NaTaF₆ (P4₂/mcm, tetragonal) by DFT (PBEsol) → elastic constant C44 -1.33 GPa
PdPtF₆ (R-3, rhombohedral), +1% uniaxial strain along [0001], other dimensions held by r2SCAN meta-GGA → density of states within about 0.2 eV of the Fermi level 1.083 states/eV per atom
Ni₃ZnSi₂ (P6/mmm, hexagonal) by MACE-MPA-0 (machine-learned potential) → volume 13.4 Å³ per atom
Pb4CdSTe4 (R-3m), -1.6% biaxial strain in the (0001) plane by DFT-LDA → volume 29.6 Å³ per atom
CsMg4Sb3 (P4/mmm), at 2 GPa by HISS+SOC → volume 29.9 Å³ per atom
LaAu₅ (F-43m, cubic) by r2SCAN meta-GGA → energy of formation -0.54 eV per atom
Ga₃AlN₄ (Cm, monoclinic) by SCAN → theoretical band gap 1.18 eV [experiment: Ga3AlN4 (alloy, P63mc): band gap 3.95 eV (film, 106 nm, 300 K, spectroscopic ellipsometry)]
RuSi (F-43m, cubic) by r2SCAN meta-GGA → energy relative to the CsCl type structure 914.0 meV/atom
InAlP₂ (Pmm2, orthorhombic) by r2SCAN meta-GGA → theoretical smallest direct gap 1.802 eV [experiment: In0.5Al0.5P (zincblende random alloy, F-43m): smallest direct gap 2.6 eV (film, low-temperature optical absorption)]
Sc₄S (R-3m, rhombohedral), at 2 GPa by r2SCAN meta-GGA → volume 22.2 Å³ per atom
WAlS₃O (P-1, triclinic) by r2SCAN meta-GGA → energy of formation -1.00 eV per atom
Mg₂BN₂Cl (C2/c, monoclinic) by r2SCAN meta-GGA → mean electron mass 0.40 electron masses